{"compound": "WSiC2", "space_group": "Pmn2_1, orthorhombic", "system": "biaxially strained by +2.25% in the (010) plane", "method": "DFT-PBEsol", "a [angstrom]": 3.153, "cell length b [angstrom]": 6.503, "c lattice constant [angstrom]": 4.591, "theoretical density [g/cc]": 8.325, "mean nearest-neighbour distance [angstrom]": 1.930, "shortest C–neighbor distance in the first coordination shell [angstrom]": 1.899}
{"compound": "MgZnSiGeO6", "space_group": "R3, rhombohedral", "system": "under uniaxial strain of +1% in the [0001] direction", "method": "DFT-PBE", "average strain perpendicular to the loading direction [%]": -0.142}
{"compound": "Pt2SSeTe2", "space_group": "Pm", "system": "-2% biaxial strain in the (001) plane", "method": "rev-vdW-DF2", "cell volume per atom [Å3/atom]": 21}
{"compound": "rock-salt TiN", "space_group": "Fm-3m", "system": "+0.75% biaxial strain in the (001) plane", "method": "GFN1-xTB (tight binding)", "lowest zone-center optical phonon frequency (negative if imaginary) [1/cm]": 263.9}
{"compound": "Ga3As2Sb", "space_group": "I-4m2, tetragonal", "method": "PET-OMAD-S+D3(BJ) (machine-learned potential)", "formation energy per atom [eV atom⁻¹]": -0.2}
{"compound": "KTaO3", "space_group": "Cmcm, orthorhombic", "method": "vdW-DF-cx", "remark": "doubtful: it includes the strain energy of another functional's geometry", "total energy with respect to the Pnma structure [meV per atom]": 14.22}
{"compound": "SnHgSeTe", "space_group": "P4/mmm, tetragonal", "method": "PET-OMAD-S (machine-learned potential)", "cell volume per atom [Å3/atom]": 27}
{"compound": "Pb2HfNbO6", "space_group": "P4/mmm", "method": "DFT-PBE", "density of states within about 0.2 eV of the Fermi energy [states/eV per atom]": 0.339}
{"compound": "monoclinic WO3", "space_group": "P21/c", "system": "+1% uniaxial strain along [100]", "method": "DFT-PBE", "a [angstrom]": 7.810, "cell length b [angstrom]": 7.548, "c lattice constant [angstrom]": 7.817, "theoretical density [g/cc]": 6.683, "mean nearest-neighbour distance [angstrom]": 1.822, "shortest O–neighbor distance in the first coordination shell [angstrom]": 1.793, "observed": "WO3 (monoclinic, P21/c): a = 7.297, b = 7.528, c = 7.68 Å (powder, P21/n setting, XRD Rietveld refinement, on the paper's own axes); unstrained WO3 (monoclinic, P21/c): density = 7.2 g/cm³"}
{"compound": "Ge2N2O", "space_group": "Cmc21", "method": "PBE+D3(BJ)", "polycrystalline shear modulus in the Voigt-Reuss-Hill approximation [GPa]": 57.17, "Hill Young's modulus EH [GPa]": 135.1}
{"compound": "LiBiSe2", "space_group": "R-3m", "method": "DFT-PBE", "formation energy per atom [eV atom⁻¹]": -0.7}
{"compound": "Ba3SeTe2", "space_group": "P3m1, trigonal", "system": "P3m1 configuration, 31% heteroatomic pairs", "method": "DFT-PBE", "remark": "doubtful: it includes the strain energy of another functional's geometry", "formation energy per atom [eV atom⁻¹]": -1.8}
{"compound": "MnP-type FeP", "method": "DFT-PBEsol", "density of states within about 0.2 eV of the Fermi energy [states/eV per atom]": 0.285, "maximum atom-resolved spin moment [μ_B]": 0.581, "observed": "ordered moment = 0.46 μB (for Fe, 4.2 K, Fe I site)"}
{"compound": "ZrSi3O8", "space_group": "Cmmm, orthorhombic", "method": "DFT (LDA)", "polycrystalline shear modulus in the Voigt-Reuss-Hill approximation [GPa]": 159.9, "Hill Young's modulus EH [GPa]": 402.6, "VRH Poisson's ratio": 0.259, "polycrystalline longitudinal sound velocity [km s⁻¹]": 10.16, "transverse wave speed cT in a polycrystalline solid [km s⁻¹]": 5.795}
{"compound": "ZrCrN2", "space_group": "P4/mmm", "system": "on the lattice of ZrTiN2", "method": "DFT-PBE", "density of states within about 0.2 eV of the Fermi energy [states/eV per atom]": 0.375, "average vF [10⁵ m/s]": 5.412, "spin polarization around the Fermi energy [%]": 29.53, "maximum atom-resolved spin moment [μ_B]": 2.809, "orientationally averaged unscreened plasma frequency [eV]": 5.856, "intraband plasma frequency ωp (E ∥ ab) [eV]": 6.056}
{"compound": "La2PbZrO6", "space_group": "R-3, rhombohedral", "method": "SevenNet-0 (machine-learned potential)", "polycrystalline shear modulus in the Voigt-Reuss-Hill approximation [GPa]": 39.68, "Hill Young's modulus EH [GPa]": 103.7, "elastic tensor component C11 [GPa]": 183.0, "elastic tensor component C12 [GPa]": 101.2, "elastic tensor component C13 [GPa]": 40.59, "elastic tensor component C33 [GPa]": 118.3}